When MgAsF5 in Immm is calculated with GGA-PBEsol, the volume is 14 Å³/atom.

We ran r²SCAN on Ba4In4AsP3 in Pm and found that its volume is 31 Å³/atom.

We ran GGA-PBEsol on HfCrNb2C4 in C2/m (spins ferromagnetic) and found that its volume is 11 Å³/atom.

We ran GGA-PBEsol on ZrRuSi (zirconium ruthenium silicide) in Pnma and found that its volume is 16 Å³/atom. Experiment gives ZrRuSi (P-62m) a volume of 15.78 Å³/atom (diffraction).